DFT results

Measurements on Rb2KScF6 (Fm-3m) find a volume of 18.34 Å³/atom (300 K, diffraction). Within MACE-MPA-0 (machine-learned potential), elpasolite Rb$_2$KScF$_6$ (#225) is found to have a V/N of 19.5 Å3/atom.